Calculated properties

We ran r²SCAN on titanium nitride (TiN) (P63/mmc) and found that its D(E) averaged from about 0.2 eV below to about 0.2 eV above EF is 0.472 states/eV per atom and its avg. Fermi velocity vF is 5.003 10⁵ m/s.
We ran SevenNet-l3i5 (machine-learned potential) on Zr6NiTe2 (P-62m) (-0.8% biaxial strain in the (10-10) plane) and found that its cell volume per atom is 21.3 Å3/atom.
We ran GGA-PBEsol on FeCo2Ni (Pmm2) and found that its mass density is 9.155 g/cc, its ⟨dNN⟩ is 2.444 Å, its length of lattice vector a is 2.449 Å, its b lattice parameter is 4.020 Å, its lattice constant c is 4.281 Å and its average nearest-neighbor distance at the 12-coordinate Ni site is 2.461 Å.
Experiment gives ReSTe (F-43m) a volume of 21.19 Å³/atom (diffraction). We ran rev-vdW-DF2 on ReSTe (P-6m2) and found that its cell volume per atom is 21.1 Å3/atom.
Experimentally, unstrained TiSi (Pnma) has a band gap of 0 eV (metallic, no gap). When titanium monosilicide (TiSi) (Cmmm) (-0.5% biaxial strain in the (010) plane) is calculated with optB86b-vdW, the calculated Eg is 0.00 eV.
When Cd5Zn5S2Te8 (Cm) (+2% biaxial strain in the (100) plane, other dimensions held) is calculated with GGA-PBEsol (remark: doubtful: the gap is so narrow that the bands may be inverted), the hole effective mass (harmonic mean over directions) is 0.164 mₑ.
When Zn2GeSiN4 (P21) (+2.25% shear strain between [001] and [010]) is calculated with r²SCAN (remark: doubtful), the hole effective mass (harmonic mean over directions) is 0.811 mₑ.
When rubidium hydroxide (RbOH) (Cmcm) (-2% biaxial strain in the (001) plane) is calculated with revPBE (remark: doubtful: it relaxed to a cell whose proportions differ from the given one's by over 8%), the energy relative to the unstrained structure is 1.208 meV per atom and the average in-plane stress (tensile positive) is -0.478 GPa.
We ran SevenNet-l3i5 (machine-learned potential) on TaMo3 (I4/mmm) and found that its cell volume per atom is 16.5 Å3/atom.
When In3Sn (Cmmm) (+1.5% biaxial strain in the (010) plane) is calculated with GGA-PBE, the D(E) averaged from about 0.2 eV below to about 0.2 eV above EF is 0.484 states/eV per atom, the energy relative to the unstrained structure is 2.504 meV per atom and the average in-plane stress (tensile positive) is 0.870 GPa.
When Hg4SSeTe2 (P4/mmm) is calculated with SevenNet-l3i5 (machine-learned potential), the C44 is 14.41 GPa, the ν_VRH is 0.373, the longitudinal sound speed in the polycrystalline material is 2.719 km s⁻¹, the aggregate shear-wave velocity VS is 1.222 km s⁻¹ and the Debye temperature ΘD from the average sound velocity is 137.8 K.
We ran GGA-PBEsol on PtCu4Al2 (R3m) (-0.8% uniaxial strain along [0001]) and found that its D(E) averaged from about 0.2 eV below to about 0.2 eV above EF is 0.331 states/eV per atom, its energy relative to the unstrained structure is 0.506 meV per atom and its uniaxial stress (tension positive) is -1.465 GPa.